First-principles data

Formula	Space group	Theory	Remark	Result	experiment
interface of β-In0.25Al0.75GaO3 with β-Al1.5In0.25Ga0.25O3, strained to β-Al0.5Ga1.5O3 (001)	-	a dielectric-dependent hybrid+SOC	-	electron barrier from the first layer into the second 0.466 eV; calculated first layer's gap 5.58 eV; calculated second layer's gap 6.31 eV	-
orthorhombic CaZrO3(001)/monoclinic Pb2O3(100) heterojunction	-	r²SCAN+rVV10 with HSE06 band edges	-	valence offset (film less substrate) -1.29 eV; conduction offset (film less substrate) 2.35 eV	-
In0.125Ga0.875N/AlN on GaN(0001)	-	HSE06+SOC	this method failed a lab check: barrier for holes	hole barrier from the first layer into the second 0.619 eV	-
interface of Sn0.0625Ge0.9375 with GaSb0.625As0.375, strained to In0.325Ga0.675As (110)	-	HSE06+SOC	this method failed a lab check: barrier for electrons	electron barrier from the first layer into the second 0.483 eV	-
Pnma Sb2S3(100) on Fd-3m C(110)	-	r²SCAN+rVV10	-	work of separation 1.48 J/m²; shortest distance across 1.92 Å	-
cubic CdS(111)A with a hexagonal BN(0001) overlayer, fit 2	-	r²SCAN+rVV10	-	work of separation 0.409 J/m²; shortest distance across 2.74 Å; interface dipole -0.681 eV	-
TiO2(110) [P4_2/mnm]/tetragonal SrAu2O4(112) heterojunction	-	r²SCAN+rVV10 with HSE06 band edges	-	valence offset (film less substrate) -1.27 eV; conduction offset (film less substrate) -1.02 eV	-
CaSc6Bi3	P4mm	DFT-r2SCAN	-	volume 26.9 Å³/atom	-
monolayer MoSi2N4 on Pt(110)	-	r²SCAN+rVV10 with HSE06 band edges	this method failed a lab check: a barrier's change between two contacts, against spectra	electron barrier 0.442 eV; hole barrier 1.93 eV	-
In3ClF2	P4/nmm, #129	DFT-HSE06	-	assured density-of-states mass of the holes in HSE06 3.55 mₑ	-
Pm-3m Ba3SnO(110) on P6/mmm ZrB2(10-11)	-	r²SCAN+rVV10	-	work of separation 1.13 J/m²; shortest distance across 2.76 Å; contact potential -2.45 eV	-
wurtzite-derived Zn2PN3(100) with an α-Cr2O3(01-12) overlayer	-	r²SCAN+rVV10	-	work of separation 2.75 J/m²; shortest distance across 1.96 Å; interface dipole 0.558 eV	-
Hf3Si2 on a BeTe(110) substrate	-	r²SCAN with HSE06 band edges	this method failed a lab check: a barrier's change between two contacts on one III–V crystal; this method failed a lab check: a barrier's change between two nitrides or other such compounds on Si or Ge	electron barrier 1.66 eV; hole barrier 0.745 eV	-
fcc Cu(111) with a fcc Ag(111) overlayer, fit 2	-	r²SCAN+rVV10	-	work of separation 2.62 J/m²; shortest distance across 2.50 Å; contact potential -0.358 eV	-
cubic Cu3NbSe4(110) with a cubic NaF(100) overlayer	-	r²SCAN+rVV10	-	work of separation 0.354 J/m²; shortest distance across 1.99 Å; interface dipole -1.55 eV	-
Be on ZnS(110)	-	r²SCAN with HSE06 band edges	this method failed a lab check: a barrier's change between two contacts on one III–V crystal; this method failed a lab check: a barrier's change between two nitrides or other such compounds on Si or Ge	electron barrier 1.03 eV; hole barrier 2.32 eV	-
cubic RbI(100) with a hexagonal Ti(10-11) overlayer	-	r²SCAN+rVV10	-	shortest distance across 2.97 Å; interface dipole 1.85 eV	-
amorphous Al2O3 with a Rh3Al metal gate	-	DFT-r2SCAN	a learned potential made the glass	work function of the parted electrode 4.60 eV; unrelaxed work of separation 1.60 J/m²	-
Fm-3m LaBi(100) on P4/nmm CaHCl(001)	-	r²SCAN+rVV10 with HSE06 band edges	this method failed a lab check: a barrier's change between two metals on one substrate	electron barrier 1.20 eV; hole barrier 3.72 eV	-
Cu2Mg7S8	P-3m1, #164	DFT-r2SCAN	-	calculated band gap 2.38 eV	-
rock-salt MgO(100) with a rutile RuO2(110) overlayer	-	r²SCAN+rVV10	this method failed a lab check: work of separation	work of separation 0.747 J/m²	-
rhombohedral Bi2Te2S(0001) with a cubic CdS(111)A overlayer	-	r²SCAN+rVV10	-	work of separation 0.357 J/m²; shortest distance across 3.17 Å; interface dipole 0.562 eV	-
CdAs2	I4_122, #98	HSE06 with spin-orbit coupling where it matters, averaged at 300 K, over all directions	-	mean hole mass in HSE06 0.49 mₑ	hole mass 0.346 m_e (in the basal plane, cyclotron resonance)
orthorhombic BaTiO3(100) with a cubic SrTiO3(100) overlayer	-	r²SCAN+rVV10	-	work of separation 2.97 J/m²; shortest distance across 1.92 Å; interface dipole -2.76 eV	-